DFT results

Compound & Symmetry & Case & experiment & Theory & Remark & Result \\
\hline
RbIO3 & Pmn21 & - & RbIO3 (R3m): optical gap 4.0 eV (at an unstated temperature) & GW (G0W0 from r2SCAN) & - & theoretical bandgap energy 3.95 eV \\
orthorhombic KLiO & Cmce & - & - & DFT-HSE06 & without LO-TO splitting & highest phonon wavenumber at q = 0 (without LO–TO splitting) 669 cm-1 \\
Lu2Ga2SiGe3O14 & C2/m & - & - & AM05 & - & theoretical bandgap energy 1.81 eV \\
orthorhombic BeHgCdSe$_3$ & Imm2 & - & - & DFT-PBEsol & - & cell volume per atom 24.1 Å³ per atom \\
Ba3Sr3As2PBr3 & Cm & +3.6% biaxial strain in the (010) plane & - & DFT-r2SCAN & - & lowest zone-centre optic mode frequency (negative when imaginary) 42.90 cm-1; mean high-frequency relative permittivity 4.970; n$_∞$ (orientational average) 2.229 \\
tetragonal Mn$_2$Bi & P4/nmm & - & - & WC & not the ground state & net magnetization 2.40 μ_B/atom \\
HfTi2O & Cmmm & - & - & LAK & - & formation energy from the elements -1.53 eV per atom \\
tetragonal Mo$_3$W$_2$Ru & P4/mmm & - & - & DFT-HSE06 & - & theoretical bandgap energy 0.00 eV \\
GeNb2GaSb2 & P-4m2 & - & - & DFT-HSE06 & - & elastic stiffness constant C$_{33}$ 289.2 GPa; elastic stiffness constant C$_{44}$ 109.4 GPa; Poisson's ratio (Voigt–Reuss–Hill average) 0.202; speed of sound (longitudinal, polycrystalline) 5.738 km s⁻¹; polycrystalline shear wave velocity 3.505 km s⁻¹; Debye temperature from elastic constants 433.0 K \\
cubic ZrV$_4$W & F$\bar{4}$3m & at a pressure of 9 GPa & - & SevenNet-l3i5 (machine-learned potential) & without LO-TO splitting & highest phonon wavenumber at q = 0 (without LO–TO splitting) 315 cm-1 \\
rhombohedral In$_2$Al$_2$As$_3$Sb & R3m & uniaxially strained by +2% along [1$\bar{1}$00] & - & PET-OMat-S (machine-learned potential) & - & strain energy per atom 2.263 meV/atom; σ (uniaxial, tension positive) 1.289 GPa \\
MgSiO3 post-perovskite & Cmcm & +2% uniaxial strain along [010], other dimensions held & - & PET-OMat-S (machine-learned potential) & - & strain energy per atom 4.055 meV/atom; σ (uniaxial, tension positive) 7.570 GPa \\